First-principles data

Q: What does rev-vdW-DF2 give for sperrylite (PtAs2)?
A: The energy of formation is -0.5 eV per atom.
Experiment gives it a formation enthalpy of -176 kJ/mol (give or take 0.051, at 298 K, from decomposition pressures by torsion effusion).

Task: estimate the vdW-DF2 result for IrSi3 [P63mc, no. 186].
Answer: energy of formation 0.3 eV per atom